{"compound": "CdZnSSe", "space_group": "No. 26", "method": "DFT-PBEsol", "longest distance from Cd to its first shell of neighbours [Å]": 2.610}
{"compound": "Ta3Zn", "space_group": "Pmm2", "method": "vdW-DF-cx", "density of states within about 0.2 eV of the Fermi level [states/eV per atom]": 0.893}
{"compound": "Pb3ZnSnS5", "space_group": "No. 107", "system": "at 2 GPa", "method": "DFT-PBEsol", "lattice constant a [Å]": 4.057, "lattice constant c [Å]": 28.08, "density [g/cm³]": 6.942, "mean distance to the nearest neighbour [Å]": 2.586, "mean distance from the Zn site to its 6 nearest neighbours [Å]": 2.687}
{"compound": "Ti3Ir3GeSi2", "space_group": "No. 189", "system": "on the lattice of Ti3Co3GeSi2", "method": "DFT (LDA)", "computed band gap [eV]": 0.00}
{"compound": "Ta3VC4", "space_group": "P21/m", "method": "DFT-PBEsol", "lattice constant a [Å]": 5.360, "lattice constant b [Å]": 3.100, "lattice constant c [Å]": 10.25, "density [g/cm³]": 12.70, "mean distance to the nearest neighbour [Å]": 2.162, "β of the conventional cell [°]": 99.79}
{"compound": "Al2SbAs", "space_group": "P-4m2", "method": "rSCAN", "mean electron effective mass [m_e]": 0.15}
{"compound": "YGaAl2N4", "space_group": "No. 6", "method": "BLYP", "computed smallest direct gap [eV]": 2.580}
{"compound": "3R-tungsten(IV) selenide", "experiment": "WSe2 (P63/mmc): volume = 20.15 Å³/atom (diffraction)", "method": "GFN1-xTB (tight binding)", "remark": "doubtful: it relaxed to a cell whose proportions differ from the given one's by over 8%", "volume [Å³/atom]": 18.7}
{"compound": "Mg2Cu3Au", "space_group": "No. 166", "method": "SevenNet-0 (machine-learned potential)", "bulk modulus [GPa]": 100}
{"compound": "LaGa2", "space_group": "No. 191", "method": "DFT-PBEsol", "density of states within about 0.2 eV of the Fermi level [states/eV per atom]": 0.550, "mean Fermi velocity [10⁵ m/s]": 4.586}
{"compound": "PbCd3S2Se2", "space_group": "Cm", "system": "+2% biaxial strain in the (100) plane", "method": "DFT-PBEsol", "remark": "doubtful: the gap is so narrow that the bands may be inverted", "hole mass (harmonic mean over directions) [m_e]": 0.760}
{"compound": "β-niobium subnitride", "method": "DFT-PBEsol", "density of states within about 0.2 eV of the Fermi level [states/eV per atom]": 0.392}